DFT results

At the MACE-MPA-0 (machine-learned potential) level, WRu2Ni [P4/mmm, no. 123] shows an E_f of -0.04 eV per atom.

According to HSE06, Ca2Cr2O5 [P4/mmm, no. 123] (lattice fixed to that of Ca2Ti2O5) (remark: doubtful) has a calculated VBM–CBM gap of 0.89 eV.

According to MACE-MPA-0 (machine-learned potential), MgGeAl2In2O8 [Cm, no. 8] has a shear modulus (VRH average) of 47.34 GPa, a modulus of elasticity (Hill average) of 126.6 GPa, a Poisson's ratio (Voigt–Reuss–Hill average) of 0.337, a longitudinal acoustic velocity (polycrystalline average) of 6.137 km/s, a polycrystalline transverse sound velocity of 3.045 km/s and an elastic Debye temperature θ_D of 446.8 K.

At the PET-OMat-S (machine-learned potential) level, U2OsC2 [I4/mmm] (+3.6% biaxial strain in the (001) plane, other dimensions held) (remark: without LO-TO splitting) shows a highest optical phonon frequency at Γ of 586 cm^-1.

At the HSE06+D3 level, COSe [R3m] (+4.5% biaxial strain in the (10-10) plane) (remark: doubtful) shows a hole effective mass (harmonic mean over directions) of 2.791 m_0.

According to PBEsol, Hf8Zn [I4/mmm, no. 139] has an E_f of 0.00 eV per atom.

According to PBEsol, barium chromate(V) [R-3m, no. 166] (ε_biax = +2.25% in the (10-10) plane) has a net magnetic moment μ of 0.15 μB/atom.

At the TASK level, VAl8 [I4/mmm] shows a calculated VBM–CBM gap of 0.00 eV.

At the MACE-MPA-0 (machine-learned potential) level, Ca2Cd4Zn3Ga [P-4m2, no. 115] (remark: without LO-TO splitting) shows a highest optical phonon frequency at Γ of 172 cm^-1.

According to rev-vdW-DF2, WMo2Se4Te2 [P-6m2] has an average volume per atom of 22.7 Å^3/atom.

At the HSEsol level, LiFeBr2I2 [C2, no. 5] (ε_biax = +1.5% in the (001) plane) shows a hole effective mass (harmonic mean over directions) of 3.411 m_0 and a largest single-site spin moment (m_max) of 3.953 μB.

At the PBEsol level, MnPt2Ni4 [C2/m] shows an average volume per atom of 12.2 Å^3/atom.

According to r²SCAN, sodium indate [R-3m, no. 166] ([1-100] axis strained uniaxially by -1.6%) has an E(ε) − E(0) of 2.089 meV atom⁻¹ and a tension-positive uniaxial stress of -3.242 GPa.

At the r²SCAN level, Mo2In2C [P63/mmc, no. 194] (+2% biaxial strain in (0001), no Poisson relaxation) shows a mean distance to the closest neighbouring atom of 2.436 Å, a shortest In–neighbor distance in the first coordination shell of 2.856 Å and a longest In–X distance (X = first-shell neighbor) of 3.219 Å.

At the MS1 level, Co2NiPd [P4/nmm, no. 129] shows a net magnetic moment μ of 1.15 μB/atom.

According to TASK, delafossite AgScO2 [R-3m] has a calculated VBM–CBM gap of 3.09 eV. Experimentally, it has an optical gap of 3.8 eV (powder, diffuse reflectance).

At the HSE06+D3(BJ) level, Sn2PtS4Se2 [C2/m, no. 12] shows a calculated VBM–CBM gap of 1.15 eV.

At the TASK level, ferroelectric LiTaO3 [R3c] (+1% uniaxial strain along [1-100]) shows a calculated VBM–CBM gap of 4.86 eV. Experimentally, unstrained LiTaO3 (R3c) has a band gap of 4.71 eV (UV absorption edge).

According to MACE-MPA-0 (machine-learned potential), HfW2CrN2 [P4mm, no. 99] has a bulk modulus B of 286 GPa.

According to rigid-ion Morse (force field), ZnCoO2 [Pmmm, no. 47] (remark: doubtful) has a shear modulus (VRH average) of 102.8 GPa, a modulus of elasticity (Hill average) of 257.3 GPa, a highest Γ-point phonon frequency of the simulation cell of 706.4 cm^-1, a Poisson's ratio (Voigt–Reuss–Hill average) of 0.252, a longitudinal acoustic velocity (polycrystalline average) of 6.662 km/s and a polycrystalline transverse sound velocity of 3.836 km/s.

At the AM05 level, SiGeC2 [P3m1] (at 2 GPa) shows a calculated VBM–CBM gap of 1.61 eV.

According to optB86b-vdW, C2N2S4 [P21/c, no. 14] has a calculated E_g^dir of 2.740 eV.

According to r2SCAN+SOC, Li3YAs2 [P-3m1, no. 164] has an average volume per atom of 17.5 Å^3/atom.

At the r²SCAN level, Sr2Pd4As3 [I-4m2, no. 119] (ε_biax = +1% in the (001) plane) shows an average volume per atom of 21.1 Å^3/atom.